We ran DFT (PBEsol) on SnSiGe2 in R3m and found that its a-axis lattice constant is 4.120 Å, its c lattice constant is 20.27 Å, its density ρ is 4.882 g/cm³ and its nearest-neighbor distance averaged over all atoms is 2.464 Å.
We ran PBE+D3(BJ) on Al2SeS in P-6m2 and found that its a-axis lattice constant is 3.636 Å, its c lattice constant is 16.03 Å, its density ρ is 2.986 g/cm³, its nearest-neighbor distance averaged over all atoms is 2.382 Å, its shortest Al–X distance (X in the first shell) is 2.337 Å and its longest Al bond length in the first coordination shell is 2.570 Å.
We ran DFT (PBE) on Ni3SnPbS2 in R-3m and found that its a-axis lattice constant is 5.527 Å, its c lattice constant is 14.01 Å, its density ρ is 7.609 g/cm³, its nearest-neighbor distance averaged over all atoms is 2.366 Å, its shortest Pb–X distance (X in the first shell) is 2.828 Å and its longest Pb bond length in the first coordination shell is 2.828 Å.
When Ru3Sb4 in C2/m is calculated with DFT (PBEsol), the a-axis lattice constant is 12.46 Å, the cell length b is 4.102 Å, the c lattice constant is 5.538 Å, the density ρ is 9.591 g/cm³, the nearest-neighbor distance averaged over all atoms is 2.631 Å and the conventional-cell β is 104.9 °.
We ran DFT (PBEsol) on ZnGeCS in Pmm2 and found that its a-axis lattice constant is 3.342 Å, its cell length b is 3.563 Å, its c lattice constant is 5.193 Å, its density ρ is 4.889 g/cm³ and its nearest-neighbor distance averaged over all atoms is 2.066 Å.
When Sn7Ge3Si6 in Pm (+1.5% biaxial strain in the (010) plane) is calculated with DFT (r2SCAN), the a-axis lattice constant is 7.445 Å, the cell length b is 4.141 Å, the c lattice constant is 14.15 Å, the density ρ is 4.633 g/cm³, the nearest-neighbor distance averaged over all atoms is 2.546 Å and the shortest Ge–X distance (X in the first shell) is 2.501 Å.
We ran DFT (PBE) on MgMn2Se3 in Cmcm (+3% isotropic strain within the (001) plane) and found that its a-axis lattice constant is 3.936 Å, its cell length b is 20.48 Å, its c lattice constant is 6.172 Å, its density ρ is 4.956 g/cm³, its nearest-neighbor distance averaged over all atoms is 2.733 Å and its shortest Se–X distance (X in the first shell) is 2.719 Å.
We ran DFT (PBEsol) on a two-dimensional structure of In2GaAlSe6 and found that its a-axis lattice constant is 3.800 Å, its cell length b is 11.49 Å, its nearest-neighbor distance averaged over all atoms is 2.484 Å, its thickness between the outermost atoms is 3.731 Å, its shortest Se–X distance (X in the first shell) is 2.338 Å and its longest Se bond length in the first coordination shell is 2.708 Å.
When AuAg12In3 in Pmmm (under uniaxial strain of -0.8% in the [010] direction) is calculated with DFT (r2SCAN), the a-axis lattice constant is 4.190 Å, the cell length b is 5.866 Å, the c lattice constant is 11.77 Å, the density ρ is 10.54 g/cm³, the nearest-neighbor distance averaged over all atoms is 2.914 Å and the shortest Ag–X distance (X in the first shell) is 2.889 Å.
When InGaO3 in R-3 (under uniaxial strain of -0.8% in the [0001] direction) is calculated with DFT (PBEsol), the a-axis lattice constant is 5.246 Å, the c lattice constant is 13.96 Å, the density ρ is 6.963 g/cm³, the nearest-neighbor distance averaged over all atoms is 1.985 Å, the shortest Ga–X distance (X in the first shell) is 1.957 Å and the longest Ga bond length in the first coordination shell is 2.069 Å.
When RuTaO4 in Cmmm (at 15 GPa) is calculated with DFT (PBEsol), the a-axis lattice constant is 6.346 Å, the cell length b is 6.447 Å, the c lattice constant is 3.087 Å, the density ρ is 9.098 g/cm³ and the nearest-neighbor distance averaged over all atoms is 1.961 Å.
We ran DFT (PBEsol) on BaFeO3 in P63/mmc and found that its a-axis lattice constant is 5.640 Å, its c lattice constant is 4.751 Å, its density ρ is 6.120 g/cm³, its nearest-neighbor distance averaged over all atoms is 2.068 Å, its shortest Ba–X distance (X in the first shell) is 2.825 Å and its longest Ba bond length in the first coordination shell is 2.981 Å. When BaFeO3 (perovskite type) is measured, the density is 6.303 g/cm³ (X-ray cell volume).
We ran DFT (r2SCAN) on BaSnZr2O6 in Pmm2 (+0.5% isotropic strain within the (001) plane) and found that its a-axis lattice constant is 4.192 Å, its cell length b is 8.398 Å, its c lattice constant is 4.217 Å, its density ρ is 5.979 g/cm³, its nearest-neighbor distance averaged over all atoms is 2.160 Å and its shortest O–X distance (X in the first shell) is 1.990 Å.
When MoMn3Ge4 in R3 is calculated with DFT (PBEsol), the a-axis lattice constant is 6.744 Å, the c lattice constant is 8.285 Å, the density ρ is 8.416 g/cm³ and the nearest-neighbor distance averaged over all atoms is 2.421 Å.
We ran DFT (PBEsol) on PtPdSi2 in P21/m (-1% isotropic strain within the (001) plane) and found that its a-axis lattice constant is 5.489 Å, its cell length b is 3.515 Å, its c lattice constant is 6.045 Å, its density ρ is 10.19 g/cm³, its nearest-neighbor distance averaged over all atoms is 2.420 Å and its shortest Si–X distance (X in the first shell) is 2.413 Å.
When BaSnP2O8 in C2/m is calculated with DFT (PBEsol), the a-axis lattice constant is 8.201 Å, the cell length b is 5.262 Å, the c lattice constant is 7.877 Å, the density ρ is 4.371 g/cm³, the nearest-neighbor distance averaged over all atoms is 1.682 Å and the conventional-cell β is 94.50 °. As measured, it has a = 8.214, b = 5.246, c = 7.894 Å (single crystal, single-crystal X-ray diffraction, on the paper's own axes) and a density of 4.369 g/cm³ (single crystal, 298 K, X-ray density, single-crystal X-ray diffraction).
We ran DFT (PBE) on V2Fe12Ni9B6 in Fm-3m and found that its a-axis lattice constant is 10.48 Å.
When InBPSb in R3m is calculated with DFT (PBEsol), the a-axis lattice constant is 3.904 Å, the c lattice constant is 19.59 Å, the density ρ is 5.365 g/cm³, the nearest-neighbor distance averaged over all atoms is 2.189 Å, the shortest In–X distance (X in the first shell) is 2.484 Å and the longest In bond length in the first coordination shell is 2.802 Å.
When LaCuSn in P63/mmc is calculated with DFT (PBEsol), the a-axis lattice constant is 4.537 Å, the c lattice constant is 8.098 Å, the density ρ is 7.388 g/cm³ and the nearest-neighbor distance averaged over all atoms is 2.850 Å. In the lab, it shows a = 4.583, c = 8.173 Å (powder and single-crystal XRD).
When ZnMn2Te4 in Fd-3m is calculated with DFT (PBE), the a-axis lattice constant is 11.49 Å, the density ρ is 6.002 g/cm³ and the nearest-neighbor distance averaged over all atoms is 2.697 Å. Experiment gives it a = 11 Å (spinel, sample contains ZnTe and unknown impurity, X-ray diffraction).
We ran rev-vdW-DF2 on beta-tin(II) selenide (under uniaxial strain of -3% in the [100] direction) and found that its a-axis lattice constant is 4.137 Å, its cell length b is 11.78 Å, its c lattice constant is 4.348 Å, its density ρ is 6.200 g/cm³, its nearest-neighbor distance averaged over all atoms is 2.749 Å and its shortest Se–X distance (X in the first shell) is 2.749 Å. In experiments on unstrained SnSe (orthorhombic distorted rock salt, Pnma), the density is 6.18 g/cm³ (300 K).
When Mg2GeSiN4 in P21 (-0.5% biaxial strain in the (010) plane) is calculated with DFT (PBEsol), the a-axis lattice constant is 5.363 Å, the cell length b is 5.089 Å, the c lattice constant is 6.517 Å, the density ρ is 3.834 g/cm³, the nearest-neighbor distance averaged over all atoms is 1.849 Å and the shortest Si–X distance (X in the first shell) is 1.746 Å.
When MgZn5O6 in P3m1 (under uniaxial strain of -3% in the [1-100] direction) is calculated with DFT (PBEsol), the a-axis lattice constant is 3.186 Å, the c lattice constant is 15.71 Å, the density ρ is 5.263 g/cm³, the nearest-neighbor distance averaged over all atoms is 1.967 Å, the shortest Mg–X distance (X in the first shell) is 1.952 Å and the longest Mg bond length in the first coordination shell is 1.978 Å.
When In2Ga3N5 in R3m is calculated with DFT (PBEsol), the a-axis lattice constant is 3.313 Å, the c lattice constant is 40.97 Å, the density ρ is 6.508 g/cm³, the nearest-neighbor distance averaged over all atoms is 1.991 Å, the shortest Ga–X distance (X in the first shell) is 1.917 Å and the longest Ga bond length in the first coordination shell is 2.009 Å.
When Ni2GeSi in Pmc21 is calculated with DFT-LDA, the a-axis lattice constant is 3.394 Å, the cell length b is 5.579 Å, the c lattice constant is 5.132 Å, the density ρ is 7.452 g/cm³, the nearest-neighbor distance averaged over all atoms is 2.268 Å and the shortest Ni–X distance (X in the first shell) is 2.245 Å.
When Zn6B2C3O3 in Pmm2 (at 6 GPa) is calculated with DFT (PBE), the a-axis lattice constant is 3.000 Å, the cell length b is 6.388 Å, the c lattice constant is 8.147 Å, the density ρ is 5.296 g/cm³, the nearest-neighbor distance averaged over all atoms is 1.749 Å and the shortest C–X distance (X in the first shell) is 1.409 Å.
When In2GaAl2P5 in Cm (+0.75% isotropic strain within the (100) plane) is calculated with DFT (PBEsol), the a-axis lattice constant is 13.17 Å, the cell length b is 4.002 Å, the c lattice constant is 9.820 Å, the density ρ is 3.762 g/cm³, the nearest-neighbor distance averaged over all atoms is 2.404 Å and the shortest In–X distance (X in the first shell) is 2.522 Å.
We ran DFT (PBEsol) on Pb7Bi4Se13 in C2/m (under uniaxial strain of -1% in the [100] direction) and found that its a-axis lattice constant is 13.86 Å, its cell length b is 4.221 Å, its c lattice constant is 23.52 Å, its density ρ is 8.052 g/cm³, its nearest-neighbor distance averaged over all atoms is 2.887 Å and its shortest Se–X distance (X in the first shell) is 2.772 Å. Experimentally, Pb7Bi4Se13 (C2/m) has a = 13.991, b = 4.262, c = 23.432 Å (300 K, on the paper's own axes). Experimentally, unstrained Pb7Bi4Se13 (monoclinic, C2/m) has a density of 7.96 g/cm³ (single crystal, 298 K, X-ray density).
When MgZrOs2C4 in P4mm (-2% isotropic strain within the (110) plane) is calculated with DFT (PBE), the a-axis lattice constant is 3.676 Å, the c lattice constant is 7.150 Å, the density ρ is 9.360 g/cm³, the nearest-neighbor distance averaged over all atoms is 1.763 Å, the shortest Mg–X distance (X in the first shell) is 2.097 Å and the longest Mg bond length in the first coordination shell is 2.097 Å.
We ran DFT (PBEsol) on Mg2TiSnO6 in R3 and found that its a-axis lattice constant is 5.171 Å, its c lattice constant is 13.96 Å, its density ρ is 4.794 g/cm³ and its nearest-neighbor distance averaged over all atoms is 1.974 Å.
We ran DFT (PBE) on Mg4SeTe3 in P3m1 (+0.75% isotropic strain within the (0001) plane) and found that its a-axis lattice constant is 4.555 Å, its c lattice constant is 14.58 Å, its density ρ is 3.542 g/cm³, its nearest-neighbor distance averaged over all atoms is 2.735 Å, its shortest Se–X distance (X in the first shell) is 2.590 Å and its longest Se bond length in the first coordination shell is 2.706 Å.
We ran DFT (r2SCAN) on Ba2HfPbO6 in P4/mmm (+1.2% uniaxial strain along [001]) and found that its a-axis lattice constant is 4.221 Å, its c lattice constant is 8.546 Å, its density ρ is 8.248 g/cm³, its nearest-neighbor distance averaged over all atoms is 2.275 Å, its shortest O–X distance (X in the first shell) is 2.077 Å and its longest O bond length in the first coordination shell is 2.196 Å.